First-principles data

SrHfO3 (Cmcm), +3% biaxial strain in the (010) plane | PBEsol (remark: without LO-TO splitting) | highest zone-center phonon: 786 cm⁻¹
In2Zn5S8 (I-4m2, tetragonal) | PBEsol (remark: without LO-TO splitting) | highest zone-center phonon: 337 cm⁻¹
Al2ScB6 (P6/mmm, hexagonal) | PET-OMat-S (machine-learned potential) (remark: without LO-TO splitting) | highest zone-center phonon: 925 cm⁻¹
kawazulite (Bi2Te2Se), uniaxial ε_[1-100] = +3%, ε_⊥ = 0 | LDA (remark: without LO-TO splitting) | highest zone-center phonon: 147 cm⁻¹; vs measured: Bi2Te2Se (R-3m): highest zone-centre phonon = 155 cm⁻¹ (at 10 K, by Raman scattering, on a single crystal)
Al3Rh (Pm-3n, cubic) | PET-OMat-S (machine-learned potential) (remark: without LO-TO splitting) | highest zone-center phonon: 564 cm⁻¹
Au2ScLuO6 (P2/m, monoclinic), +4.5% biaxial strain in (100), no Poisson relaxation | r²SCAN (remark: without LO-TO splitting) | highest zone-center phonon: 695 cm⁻¹
Al2Cr7 (P-3m1, trigonal) | PBEsol (remark: without LO-TO splitting) | highest zone-center phonon: 405 cm⁻¹
AlGa2Ir3 (P4/mmm, tetragonal) | HSE06 (remark: without LO-TO splitting) | highest zone-center phonon: 387 cm⁻¹